Calculated properties

BiSbSe3 (space group R3m)
functional: PET-OMAD-S+D3(BJ) (machine-learned potential)
stiffness matrix element C44: 43.68 GPa
VRH Poisson's ratio: 0.284

FeNiN (space group P4/mmm), +0.5% biaxial strain in the (001) plane
functional: PET-OMat-S (machine-learned potential)
atomic volume: 9.7 A^3/atom

V₃Sb₂ (vanadium antimonide) (space group R3̄m)
functional: r2SCAN
unit-cell edge length a: 5.491 Å
unit-cell edge length c: 20.45 Å
D_calc: 7.394 g/cm3
mean nearest-neighbour distance: 2.654 Å
minimum first-shell coordination distance d_min of V: 2.592 Å
longest V bond length in the first coordination shell: 2.899 Å
experimental value: a = 5.544, c = 20.353 Å (295 K, powder XRD), density = 7.27 g/cm³ (Fe3Sn2 type, X-ray density, X-ray diffraction)

Al1 As1 B1 Sb1 (space group R3m)
functional: PBE+D3
bulk modulus K: 77 GPa